Computed values

- Al2ZnSnN4 [Pm]: DFT (PBEsol) volumetric mass density 5.127 g/cm³, average nearest-neighbor distance 1.922 Å, lattice constant a 5.276 Å, b-axis length 3.237 Å, lattice constant c 5.577 Å, ∠(a, c) of the conventional cell 90.00 °
- SnGe3C6 [I-4m2]: DFT (r2SCAN) volumetric mass density 5.918 g/cm³, average nearest-neighbor distance 1.910 Å, lattice constant a 3.164 Å, lattice constant c 22.91 Å, average distance from the C site to its 4 nearest neighbors 1.932 Å
- stannite-type Ag2ZnGeS4: DFT (r2SCAN) volumetric mass density 4.666 g/cm³, average nearest-neighbor distance 2.330 Å, lattice constant a 5.321 Å, lattice constant c 12.12 Å, average distance from the Ag site to its 4 nearest neighbors 2.542 Å [measured: a = 5.75, c = 10.343 Å (tetragonal); Ag2ZnGeS4 (tetragonal): density = 4.6799 g/cm³ (calculated from X-ray lattice parameters)]
- Ti2IrAg [P4/mmm]: DFT (r2SCAN) volumetric mass density 10.39 g/cm³, average nearest-neighbor distance 2.743 Å, lattice constant a 4.598 Å, lattice constant c 2.992 Å, average distance from the Ti site to its 8 nearest neighbors 2.743 Å
- CaYNi2 [P4/mmm]: DFT (r2SCAN) volumetric mass density 5.227 g/cm³, average nearest-neighbor distance 2.884 Å, lattice constant a 3.399 Å, lattice constant c 6.774 Å, average distance from the Ni site to its 14 nearest neighbors 3.138 Å
- In3Ga3As2P4 [Pmm2]: DFT (r2SCAN) volumetric mass density 4.821 g/cm³, average nearest-neighbor distance 2.463 Å, lattice constant a 4.054 Å, b-axis length 4.054 Å, lattice constant c 17.34 Å, average distance from the P site to its 4 nearest neighbors 2.473 Å
- Zn2Ni3In [R-3m]: DFT (r2SCAN) volumetric mass density 8.263 g/cm³, average nearest-neighbor distance 2.449 Å, lattice constant a 4.803 Å, lattice constant c 12.72 Å, average distance from the Zn site to its 16 nearest neighbors 2.950 Å
- Au5Ni [P4/mmm]: DFT (PBEsol) volumetric mass density 18.19 g/cm³, average nearest-neighbor distance 2.750 Å, lattice constant a 2.889 Å, lattice constant c 11.42 Å, average distance from the Au site to its 12 nearest neighbors 2.850 Å
- AuAlS2 [I-42d]: hybrid DFT (HSE06) volumetric mass density 5.721 g/cm³, average nearest-neighbor distance 2.329 Å, lattice constant a 5.622 Å, lattice constant c 10.58 Å, average distance from Au to its 4 nearest neighbors 2.524 Å
- LiCuIn2Te2Se2 [Fmm2]: hybrid DFT (HSE06) volumetric mass density 5.207 g/cm³, average nearest-neighbor distance 2.557 Å, lattice constant a 8.498 Å, b-axis length 8.760 Å, lattice constant c 12.22 Å, average distance from Te to its 4 nearest neighbors 2.721 Å
- CsLiHfBr4Cl2 [C2]: DFT (r2SCAN) volumetric mass density 3.650 g/cm³, average nearest-neighbor distance 2.647 Å, lattice constant a 6.719 Å, b-axis length 11.96 Å, lattice constant c 8.040 Å, ∠(a, c) of the conventional cell 92.99 °
- Li2HgSiS3Te [Cm]: hybrid DFT (HSE06) volumetric mass density 4.243 g/cm³, average nearest-neighbor distance 2.304 Å, lattice constant a 8.128 Å, b-axis length 7.937 Å, lattice constant c 6.869 Å, ∠(a, c) of the conventional cell 124.5 °
- Sn2C3Si3 [Cmm2]: DFT (PBEsol) volumetric mass density 4.783 g/cm³, average nearest-neighbor distance 1.870 Å, lattice constant a 5.691 Å, b-axis length 6.759 Å, lattice constant c 6.456 Å, average distance from the C site to its 4 nearest neighbors 1.907 Å
- SiZr2TiO8 [Cmm2]: hybrid DFT (HSE06) volumetric mass density 4.956 g/cm³, average nearest-neighbor distance 1.890 Å, lattice constant a 6.490 Å, b-axis length 6.544 Å, lattice constant c 6.097 Å, average distance from the Si site to its 6 nearest neighbors 1.823 Å
- Ce2NBi [P4/nmm]: DFT (PBEsol) volumetric mass density 8.665 g/cm³, average nearest-neighbor distance 2.525 Å, lattice constant a 4.611 Å, lattice constant c 9.072 Å, average distance from the Ce site to the atoms in its nearest-neighbour shell 2.396 Å [measured: a = 4.755, c = 9.388 Å]
- Ga5AlN6 [P31m]: DFT (r2SCAN) volumetric mass density 5.675 g/cm³, average nearest-neighbor distance 1.921 Å, lattice constant a 5.489 Å, lattice constant c 5.154 Å, average distance from the N site to its 4 nearest neighbors 1.938 Å
- V3C2N [C2/m]: DFT (r2SCAN) volumetric mass density 5.994 g/cm³, average nearest-neighbor distance 2.040 Å, average distance from V to its 6 nearest neighbors 2.066 Å
- Au2AgGa2 [P-3m1]: DFT (r2SCAN) volumetric mass density 11.39 g/cm³, average nearest-neighbor distance 2.614 Å, lattice constant a 4.468 Å, lattice constant c 5.406 Å, average distance from the Au site to its 8 nearest neighbors 2.723 Å
- Al3InP3As [Pmm2]: DFT (r2SCAN) volumetric mass density 3.384 g/cm³, average nearest-neighbor distance 2.398 Å, lattice constant a 3.978 Å, b-axis length 7.959 Å, lattice constant c 5.636 Å, average distance from the In site to its 4 nearest neighbors 2.541 Å
- TaNbMoAl [P4mm]: DFT (r2SCAN) volumetric mass density 9.815 g/cm³, average nearest-neighbor distance 2.788 Å, lattice constant a 3.330 Å, lattice constant c 6.053 Å, average distance from the Ta site to its 14 nearest neighbors 2.982 Å
- Ta2W4Ru [R-3m]: DFT (r2SCAN) volumetric mass density 17.64 g/cm³, average nearest-neighbor distance 2.741 Å, lattice constant a 4.493 Å, lattice constant c 19.36 Å, average distance from the Ru site to its 8 nearest neighbors 2.755 Å
- Hf3TaV2 [P4mm]: DFT (r2SCAN) volumetric mass density 12.20 g/cm³, average nearest-neighbor distance 2.813 Å, average distance from Ta to its 14 nearest neighbors 3.203 Å, average distance from Hf to its 14 nearest neighbors 3.164 Å
- TiSi4C5 [P3m1]: DFT (r2SCAN) volumetric mass density 3.363 g/cm³, average nearest-neighbor distance 1.899 Å, lattice constant a 3.125 Å, lattice constant c 12.86 Å, average distance from the Ti site to its 4 nearest neighbors 1.996 Å
- Hf2NbNi6Ga3 [Immm]: DFT (PBEsol) volumetric mass density 10.51 g/cm³, average nearest-neighbor distance 2.549 Å, lattice constant a 4.232 Å, b-axis length 5.959 Å, lattice constant c 12.68 Å, average distance from Nb to its 8 nearest neighbors 2.525 Å